First-principles data

Q: What does r²SCAN give for AlGaIn2P4 in R3m, rhombohedral (at 3 GPa)?
A: The volume is 22 Å³ per atom.

Q: What does CHGNet 0.3.0 (machine-learned potential) give for SrZrO3 (strontium zirconate) in Imma, orthorhombic?
A: The volume is 14 Å³ per atom.
When SrZrO3 (Pnma) is measured, the volume is 13.79 Å³/atom (diffraction).

Task: estimate the PBE result for SrZrFe4 in F-43m.
Answer: volume 16 Å³ per atom

Task: estimate the MACE-MPA-0 (machine-learned potential) result for V2Hf2TaN5 in R3m, rhombohedral (at 4 GPa).
Answer: volume 10 Å³ per atom

Task: estimate the GFN1-xTB (tight binding) result for ordered PbSe0.6Te0.4 in C2/m, monoclinic (-1.6% equibiaxial strain in (0001)).
Answer: volume 27 Å³ per atom

Task: estimate the PBEsol result for W3MoO12 in P4mm (at 8 GPa).
Answer: volume 13 Å³ per atom

Q: What does PBE give for Zr5SrBa4O15 in Cmmm, orthorhombic (+2.25% equibiaxial strain in (001))?
A: The volume is 15 Å³ per atom.

Q: What does LDA give for AlCdS2Cl in P2/m, monoclinic (at 3 GPa)?
A: The volume is 20 Å³ per atom.

Task: estimate the SevenNet-l3i5+D3(BJ) (machine-learned potential) result for Sn2GeSiO8 in Imm2, orthorhombic.
Answer: volume 11 Å³ per atom

Task: estimate the PBEsol result for AlSb in Pmmn (+0.8% biaxial strain in the (100) plane).
Answer: volume 23 Å³ per atom
As measured, unstrained AlSb (F-43m) has a volume of 28.86 Å³/atom (diffraction).

Q: What does PBEsol give for InGaAsSb in P3m1, trigonal?
A: The volume is 28 Å³ per atom.

Q: What does GFN1-xTB (tight binding) give for Ga3YN4 in Cm (remark: doubtful: it relaxed to a cell whose proportions differ from the given one's by over 8%)?
A: The volume is 11 Å³ per atom.